Calculated properties

crystal  symmetry  system  theory  remark  result  experimental value
tetragonal Li2Fe2CS  #99  neutral v_Fe defect, pure-element reservoirs, 24-atom supercell  PBEsol  -  defect formation energy 1.10 eV  -
hexagonal diamond elemental tin  -  -  PET-OMAD-S (machine-learned potential)  -  volume 34.8 Å³ per atom  Sn (I41/amd): volume 27.05 Å³/atom (diffraction)
monoclinic Zn4CdSSe2Te2  #8  -  Stillinger-Weber (force field)  -  volume 25.4 Å³ per atom  -
cubic CsRbCd2Br6  #225  -  AM05  -  shear modulus (Hill average) 11.93 GPa; Young's modulus (Hill average) 30.86 GPa; highest zone-centre vibration of the computed cell 173.4 cm⁻¹; Poisson's ratio (Hill average) 0.293; longitudinal speed of sound in a polycrystal 3.016 km/s; transverse speed of sound in a polycrystal 1.631 km/s  -
monoclinic BiSb5Te9  #8  nanosheet, 1 layer thick  PBEsol+D3(BJ)  -  electron affinity 4.24 eV  -
MnP-type PdGe  Pnma  (010) surface, 7.2 Å film  PBEsol  -  density of states within about 0.4 eV of the Fermi level 0.430 states/eV per atom  -
hexagonal TiMoN2  #187  -  LAK  -  density of states within about 0.4 eV of the Fermi level 0.438 states/eV per atom  -
orthorhombic HfZr2TiO8  #65  neutral Ti_Zr defect, pure-element reservoirs, 24-atom supercell  SevenNet-l3i5 (machine-learned potential)  -  defect formation energy 0.91 eV  -
trigonal AlB2P2As  #156  -  SevenNet-l3i5 (machine-learned potential)  doubtful: it relaxed to a cell whose proportions differ from the given one's by over 8%  energy of formation -0.25 eV per atom  -
4H-tin(IV) selenide  #186  nanosheet, 2-layer slab  RPBE+D3  -  electron affinity 5.18 eV  SnSe2 (P-3m1): electron affinity 5.18 eV (n-type)
tetragonal ThPd2Si2(1 0 0) surface  #139  6.3 Å thick film  PBEsol  -  density of states within about 0.2 eV of the Fermi level 0.617 states/eV per atom  -
Al3P2As  I-4m2  (100) surface, 7.9 Å film  PET-OMat-S (machine-learned potential)  -  surface energy 0.81 J/m²  -
orthorhombic tricobalt boride (Co3B)  #62  (0 0 1)-oriented surface, 4.3 Å thick film  r2SCAN+rVV10  -  density of states within about 0.2 eV of the Fermi level 0.704 states/eV per atom; spin polarisation near the Fermi level -60.92 %; largest spin moment on one atom 1.817 μB  -
tetragonal PdGa5  #140  neutral v_Ga defect (9-fold site), supercell of 24 atoms, under palladium-rich conditions  PBEsol  -  defect formation energy 0.53 eV  -
tetragonal In3AsSb2(1 0 0) surface  #119  4.5 Å thick film  PET-OMat-S (machine-learned potential)  -  surface energy 0.32 J/m²  -
orthorhombic WMoSe4  #59  -  r2SCAN+D3(BJ)  -  calculated smallest direct gap 1.342 eV  WMoSe4 (alloy, P63/mmc): smallest direct gap 1.6 eV (80 K, reflectance)